compound, symmetry, case, experiment, functional, remark, result
wurtzite gallium phosphide, -, -, "GaP (P63mc): band gap = 2.19 eV (nanostructure, film, 10 K, photoluminescence excitation)", PBE0@PBE, -, calculated direct band gap 2.702 eV
orthorhombic CuK2As, Cmcm, "-2.25% biaxial strain in the (001) plane, other dimensions held", -, PET-OMAD-S (machine-learned potential), without LO-TO splitting, highest phonon wavenumber at q = 0 (without LO–TO splitting) 286 1/cm
CdSnO3, R32, -3% biaxial strain in the (0001) plane, -, PBE+D3(BJ), -, energy relative to the unstrained structure 21.55 meV atom⁻¹; average in-plane stress (tensile positive) -8.685 GPa
rhombohedral Mn2OS, R-3m, spins ferromagnetic, -, DFT (LDA), -, E_f -0.95 eV per atom
tetragonal TiZrMg2O6, P4/mmm, "at 5 GPa, started as P4/mmm", -, SevenNet-0 (machine-learned potential), -, volume per atom 12.4 Å3/atom
rhombohedral BiAlO3, R-3, -1.2% biaxial strain in the (0001) plane, -, r2SCAN+D4, -, calculated direct band gap 3.777 eV
cubic CoYS3, Pm-3m, -, -, DFT-PBEsol, -, E_f -0.83 eV per atom
O3-RhNaO2, R-3m, "+3% biaxial strain in the (0001) plane, other dimensions held", -, DFT-PBEsol, -, εs 11.7